formula  symmetry  case  lab value  functional  atomic volume [Å³/atom]
InGa2P3  Cmc21  -  -  SevenNet-l3i5 (machine-learned potential)  22.7
anti-Ruddlesden–Popper Ca4Bi2O  -  +1.5% strain applied along the [001] axis  -  MACE-MPA-0+D3(BJ) (machine-learned potential)  26.4
Ba3SrNb2O9  P-3m1  -  Ba3SrNb2O9 (P63/mmc): volume = 16.33 Å³/atom (diffraction)  SevenNet-0 (machine-learned potential)  16.4
Cd4SSeTe2  Pm  -3% biaxial strain in the (001) plane  -  DFT-PBEsol  29.3
BaSrTi2O6  P4/mmm  -1.5% uniaxial strain along [001]  -  PET-OMat-S (machine-learned potential)  12.6
YAlO3  R-3c  -  YAlO3 (P63/mmc): volume = 12.34 Å³/atom (diffraction)  SevenNet-0+D3(BJ) (machine-learned potential)  10.2
TaInSe2  P-6m2  -  -  r2SCAN+rVV10  23.5
Co  Fm-3m  -  volume = 11.13 Å³/atom (291 K, diffraction)  revPBE  11.1
BaSrPt2As2  P-3m1  -3% strain applied along the [11-20] axis  -  DFT-PBEsol  24.2
Cd2Hg2SeTe3  R3m  ε_biax = +0.75% in the (0001) plane  -  Stillinger-Weber (force field)  32.6
Ge2ZrTiO6  R3m  +2.4% strain applied along the [0001] axis  -  DFT-PBE  13.9
10H-ZnS  P63mc  -  volume = 19.76 Å³/atom (10-layer polytype, diffraction)  PET-MAD-S 1.6 (machine-learned potential)  19.6
ZnSnO3  R3c  -2.4% biaxial strain in the (0001) plane  -  rigid-ion Morse (force field)  10.7
Cr3Ir  Pm-3n  -  volume = 12.85 Å³/atom (diffraction)  DFT-PBEsol  12.1
Cs2InSbBr6  Fm-3m  -1% biaxial strain in the (111) plane  -  PET-OMat-S (machine-learned potential)  41.6
PtNi3Si4  R3  ε_biax = -4.5% in the (0001) plane  -  DFT-PBEsol  11.8
InGa  R-3m  -  -  DFT-PBEsol  22.0
Al2S3  R-3c  -  -  DFT-PBE  17.5
ZrTiSi4  P2/c  -  -  DFT-r2SCAN  15.3
CuCrS2  R3m  +2% biaxial strain in the (0001) plane  unstrained CuCrS2 (R3m): volume = 16.20 Å³/atom (4 K, diffraction)  PET-OMat-S (machine-learned potential)  16.9
AlB2Sb3  Cmc21  under 16 GPa pressure  -  DFT-PBE  18.6
Cd4S3Se  R-3m  at 1.5 GPa  -  DFT-PBE  21.1
WSSe  P-6m2  -  -  SevenNet-0+D3(BJ) (machine-learned potential)  18.8
AgLiS  Cmcm  -  -  PET-OMAD-S (machine-learned potential)  17.8